According to r²SCAN, TiVN (space group P4/nmm) has a lowest ω_opt(Γ) (< 0 if imaginary) of 196.2 cm⁻¹.
According to Stillinger-Weber (force field), ordered Cd0.2Zn0.8Te (space group P3m1) has a lowest ω_opt(Γ) (< 0 if imaginary) of 16.07 cm⁻¹.
According to GGA-PBEsol, B11 TiAu (space group P4/nmm) (+0.8% uniaxial strain along [001]) has a lowest ω_opt(Γ) (< 0 if imaginary) of 104.1 cm⁻¹.
At the PET-OMAD-S (machine-learned potential) level, Mg2Pb3 (space group R-3m) (shear strain of +2.4% between the [0001] and [11-20] directions) shows a lowest ω_opt(Γ) (< 0 if imaginary) of 13.48 cm⁻¹.
According to PET-MAD-S 1.6 (machine-learned potential), TiSnSe2Te2 (space group C2/m) (remark: doubtful: it relaxed to a cell whose proportions differ from the given one's by over 8%) has a lowest ω_opt(Γ) (< 0 if imaginary) of 29.13 cm⁻¹.
According to BEEF-vdW, ZrTeHBr (space group R3m) has a lowest ω_opt(Γ) (< 0 if imaginary) of 99.57 cm⁻¹.
At the r²SCAN level, ceria (CeO2) shows a lowest ω_opt(Γ) (< 0 if imaginary) of 270.9 cm⁻¹, an average κL at 300 K of 14.23 W/(m·K) and a lattice thermal conductivity (κxx + κyy + κzz)/3 at 300 K with one isotope per element of 14.26 W/(m·K). Experimentally, CeO2 (Fm-3m) has a thermal conductivity of 10.8 W/(m K) (300 K).
According to rVV10, Zr2SnPtSe8 (space group P3m1) has a lowest ω_opt(Γ) (< 0 if imaginary) of 16.76 cm⁻¹.
At the SevenNet-l3i5 (machine-learned potential) level, Rh4Sn3Pb5 (space group P-43m) (+2.4% axial strain in the [110] direction) shows a lowest ω_opt(Γ) (< 0 if imaginary) of 28.36 cm⁻¹.
At the r²SCAN level, Pt2NiCuAl2 (space group R3m) (shear strain of +2.25% between the [1-100] and [11-20] directions) shows a lowest ω_opt(Γ) (< 0 if imaginary) of 65.28 cm⁻¹.
At the MACE-MPA-0 (machine-learned potential) level, TiC (space group P-6m2) shows a lowest ω_opt(Γ) (< 0 if imaginary) of 360.9 cm⁻¹.
At the MACE-MPA-0 (machine-learned potential) level, Sr2CuSi (space group Amm2) shows a lowest ω_opt(Γ) (< 0 if imaginary) of 78.35 cm⁻¹.
At the MACE-MPA-0 (machine-learned potential) level, YHgO6I (space group P312) shows a lowest ω_opt(Γ) (< 0 if imaginary) of 30.18 cm⁻¹.
According to r²SCAN, Ag2PbBr4 (space group C2/m) (+1.5% biaxial strain in the (010) plane) (remark: doubtful: it relaxed to a cell whose proportions differ from the given one's by over 8%) has a lowest ω_opt(Γ) (< 0 if imaginary) of 13.52 cm⁻¹.
At the GGA-PBEsol level, Ba2BiNbO6 (space group C2/m) (+1.6% axial strain in the [001] direction) shows a lowest ω_opt(Γ) (< 0 if imaginary) of 62.69 cm⁻¹, an average ε∞ of 6.085 and a directionally averaged long-wavelength refractive index of 2.467.
According to GGA-PBEsol, Sr2BiTaO6 (space group Fm-3m) has a lowest ω_opt(Γ) (< 0 if imaginary) of -207.8 cm⁻¹.
At the SevenNet-l3i5 (machine-learned potential) level, Mg2Zn2SnPbO8 (space group C2/m) (lattice parameters set to Mg2Zn2SnGeO8 values) shows a lowest ω_opt(Γ) (< 0 if imaginary) of 78.44 cm⁻¹.
At the LDA level, B33 NiTi (space group Cmcm) shows a lowest ω_opt(Γ) (< 0 if imaginary) of 156.2 cm⁻¹.
At the r²SCAN level, NbCoSi (space group F-43m) (+4.5% uniaxial strain along [111]) shows a lowest ω_opt(Γ) (< 0 if imaginary) of 260.1 cm⁻¹, an average κL at 300 K of 29.63 W/(m·K), a lattice thermal conductivity perpendicular to the c axis at 300 K of 30.66 W/(m·K), a c-axis phonon thermal conductivity κph at T = 300 K of 27.59 W/(m·K) and a lattice thermal conductivity (κxx + κyy + κzz)/3 at 300 K with one isotope per element of 29.77 W/(m·K).
According to r²SCAN, ZrHfZn (space group I4mm) has a lowest ω_opt(Γ) (< 0 if imaginary) of 137.4 cm⁻¹.
According to r²SCAN, TiGaSi (space group Cmcm) (+2.4% (001) biaxial strain, out-of-plane dimension fixed) has a lowest ω_opt(Γ) (< 0 if imaginary) of 96.42 cm⁻¹.
At the r²SCAN level, In7P2As3Sb2 (space group R3m) shows a lowest ω_opt(Γ) (< 0 if imaginary) of 23.59 cm⁻¹.
At the GGA-PBEsol level, SiSe2 (space group I-42d) shows a lowest ω_opt(Γ) (< 0 if imaginary) of 65.04 cm⁻¹, an average κL at 300 K of 4.646 W/(m·K), a lattice thermal conductivity perpendicular to the c axis at 300 K of 4.338 W/(m·K), a c-axis phonon thermal conductivity κph at T = 300 K of 5.262 W/(m·K) and a lattice thermal conductivity (κxx + κyy + κzz)/3 at 300 K with one isotope per element of 4.835 W/(m·K).
At the r²SCAN level, ordered Cd0.4Hg0.4Zn0.2Se (space group Cm) ((001) plane strained biaxially by +1.5%) shows a lowest ω_opt(Γ) (< 0 if imaginary) of 22.08 cm⁻¹.
According to GGA-PBEsol, Cu3Au-type Pt3In ((111) plane strained biaxially by +0.8%) has a lowest ω_opt(Γ) (< 0 if imaginary) of 98.82 cm⁻¹.
According to GAM, SrCa4Mg (space group P4/mmm) has a lowest ω_opt(Γ) (< 0 if imaginary) of 59.82 cm⁻¹.
At the optPBE-vdW level, MnAl (space group Pm-3m) (+1.6% (110) biaxial strain, out-of-plane dimension fixed) shows a lowest ω_opt(Γ) (< 0 if imaginary) of 299.5 cm⁻¹.
According to LDA, CaAsN (space group P21/m) has a lowest ω_opt(Γ) (< 0 if imaginary) of 85.42 cm⁻¹.
At the HSE06 level, NbPt2 (space group Immm) (+2% axial strain in the [010] direction) shows a lowest ω_opt(Γ) (< 0 if imaginary) of 103.0 cm⁻¹.
According to PET-OMat-S (machine-learned potential), In2AsN (space group P4/mmm) (pressurized to 8 GPa) has a lowest ω_opt(Γ) (< 0 if imaginary) of -160.9 cm⁻¹.
At the r²SCAN level, RuAgZn2 (space group P4/mmm) (lattice parameters set to RuCuZn2 values) shows a lowest ω_opt(Γ) (< 0 if imaginary) of 140.0 cm⁻¹, a phonon-limited basal-plane resistivity at 300 K of 3.882 μΩ cm, a phonon-induced electrical resistivity in the c direction at 300 K of 8.064 μΩ cm, a λep of 0.119 and a mean free path of electrons at 300 K of 26.30 nm.
At the GGA-PBEsol level, Li2TiN2 (space group P-3m1) (under uniaxial strain of +2.4% in the [1-100] direction, other dimensions fixed) shows a lowest ω_opt(Γ) (< 0 if imaginary) of 62.45 cm⁻¹, an average ε∞ of 10.34 and a directionally averaged long-wavelength refractive index of 3.215.